DFT results

| crystal | space group | system | functional | remark | result | lab value |
|---|---|---|---|---|---|---|
| PtGaSi | F-43m | neutral Si vacancy, 48-atom cell | r²SCAN+SOC | doubtful | DOS within ~0.4 eV of EF 0.358 states/eV per atom | - |
| GaZnMg₄ | - | (110) surface slab, around 12 Å in thickness | r²SCAN-L | - | calculated band gap 0.00 eV | - |
| Cu5Si | P-62m | neutral Cu vacancy (next to 9 Cu and 3 Si), 36-atom cell, Si-rich | PET-MAD-S 1.6 (machine-learned potential) | - | ΔEf 0.84 eV | - |
| Ga₂In₆As₅Sb₃ | Pm, #6 | Ge substitutional on Sb (Ge_{Sb}) (next to 1 Ga and 3 In), on 1 of 6 sublattice sites | HSE06 | doubtful: it includes the strain energy of another functional's geometry | substitution energy 0.91 eV | - |
| ScGa2Al3N6 | P3m1 | neutral Ga-on-Al antisite (site 1 of 3), 36-atom cell | HSE06 | - | calculated largest energy gap near the Fermi level 4.018 eV; calculated energy gap between occupied and unoccupied states 4.018 eV | - |
| CdSbO₂F | P2₁/m, #11 | 2D form, 2L | r²SCAN+D3(BJ) | - | E_vac − E_CBM 3.98 eV | - |
| CuCo₂Ti₂ | P4/mbm, #127 | (1 0 0)-oriented surface, film 10.0 angstroms in thickness | r²SCAN+rVV10 | - | DOS within ~0.2 eV of EF 0.867 states/eV per atom | - |
| Hf₄Ca₄O₁₁ | Pm, #6 | La substitutional on Hf (La_{Hf}) (6-fold site), on 1 of 8 sublattice sites | HSE06 | doubtful: two programs disagree under PBEsol | substitution energy 1.04 eV | - |
| PtIr₃ | C2/m, #12 | Ag substitutional on Pt (Ag_{Pt}), on 1 of 9 sublattice sites | r2SCAN | - | lattice parameter a 4.744 angstrom; b-axis lattice constant 2.739 angstrom; c 9.069 angstrom; mean dopant–neighbour distance over the 12 closest atoms 2.769 angstrom; relative change in volume per atom 0.220 % | - |
| ZrTeHI | R3m, #160 | 2D form, 2L | HISS | doubtful | IP 3.76 eV | - |
| α-MoO3 | Pnma | - | DSH | - | calculated largest energy gap near the Fermi level 4.121 eV; calculated energy gap between occupied and unoccupied states 4.121 eV | band gap 3.0 eV (orthorhombic layered) |
| Zr3AgZn2 | P4/mmm | Nb substituting for Zr (13-fold site), 1 in 12 | HSE06 | doubtful: it relaxed to a cell whose proportions differ from the given one's by over 8% | substitution energy 1.02 eV | - |
| AgRh₂Si | P4/mmm, #123 | (1 1 0)-oriented surface, film 8.1 angstroms in thickness | r2SCAN | - | workfunction 4.81 eV | - |
| spinel Co₂LiO₄ | - | neutral Co-on-Li antisite defect (Co_{Li}), 28 atoms per supercell | r2SCAN | doubtful | DOS within ~0.4 eV of EF 0.703 states/eV per atom; spin polarisation of the electronic states near the Fermi level 42.77 %; net μ_spin per cell 0.509 μB | - |
| Mn₂YSi₂ | I4/mmm, #139 | - | PBEsol | - | DOS within ~0.4 eV of EF 0.615 states/eV per atom; spin polarisation of the electronic states near the Fermi level -6.31 %; largest local spin magnetic moment μ_spin 1.761 μB | ordered moment 2.4 μB (for Mn) |
| Ni5Si3 | P63/mcm | V substituting for Ni (8-fold site), 1 in 20 | r²SCAN-L | doubtful: it includes the strain energy of another functional's geometry | substitution energy 0.49 eV | - |
| Al₃Ga₂PAs₄ | R3m, #160 | (11-20)-oriented surface, film 4.0 angstroms in thickness | HISS | - | E_vac − E_CBM 3.48 eV | - |
| GeSe₂ | C2/m, #12 | Bi substitutional on Se (Bi_{Se}), on 1 of 24 sublattice sites | HSE06+D3(BJ) | doubtful: it relaxed to a cell whose proportions differ from the given one's by over 8% | substitution energy 1.75 eV | - |
| Sc₂SbSe | Pnma, #62 | (0 0 1)-oriented surface, film 13.4 angstroms in thickness | PBEsol | - | workfunction 2.33 eV | - |
| CuBaAs | P6₃/mmc, #194 | - | r²SCAN+SOC | - | DOS within ~0.4 eV of EF 0.121 states/eV per atom | - |
| U2PtC2 | I4/mmm | (110) surface, 9.8 Å film | PBEsol | - | magnetic moment 0.58 μ_B/atom | - |
| AlIr₄ | I4/m, #87 | (0 0 1)-oriented surface, film 9.6 angstroms in thickness | optPBE-vdW | - | γ_surf 2.78 J/m^2 | - |
| Nb4B2SnS | P-6m2 | - | PBEsol | doubtful: the average over energy may be far from the value at the Fermi level itself, and can even change the other way | DOS within ~0.4 eV of EF 0.401 states/eV per atom | - |
| Co2Ni | I4/mmm | (100) surface, 6.1 Å film | MS1 | - | workfunction 4.36 eV | - |
| Cu₃AsS₄ | P-43m, #215 | W substitutional on Cu (W_{Cu}), on 1 of 12 sublattice sites | PBEsol | - | substitution energy 0.39 eV | - |
| AlGa₃Sb₄ | Amm2, #38 | neutral Al vacancy (V_{Al}), supercell size: 32 atoms, reference: pure elements | PBEsol | - | ΔEf 2.00 eV | - |
| ZrGeO₄ | C2/c, #15 | - | HSE06 | - | lattice parameter a 6.877 angstrom; b-axis lattice constant 10.55 angstrom; c 4.863 angstrom | - |
| ScMg₂Ge | P4/mmm, #123 | - | r2SCAN | - | DOS within ~0.4 eV of EF 0.341 states/eV per atom | - |
| Pd₉ZrCa₂ | P4/mmm, #123 | neutral Pd vacancy (V_{Pd}) (site 3 of 4), supercell size: 24 atoms, reference: pure elements | HSE06 | doubtful: it includes the strain energy of another functional's geometry | ΔEf 1.28 eV | - |
| MgB2 | - | (10-11) film, about 11 Å thick, with Au for the outermost Mg | PBEsol | - | DOS within ~0.2 eV of EF 0.175 states/eV per atom | - |
| CdMgSe₂ | I-42d, #122 | - | PBEsol | - | elastic stiffness constant C33 61.81 GPa; elastic stiffness constant C44 21.93 GPa; ν_VRH 0.362; longitudinal wave velocity of the polycrystalline aggregate 3.923 km/s; vt (polycrystal) 1.826 km/s; Debye temperature ΘD from the average sound velocity 203.8 K | - |
| CuAl | P2₁/m, #11 | (0 1 0)-oriented surface, film 10.0 angstroms in thickness | HSE12 | doubtful: it includes the strain energy of another functional's geometry | γ_surf 1.34 J/m^2 | - |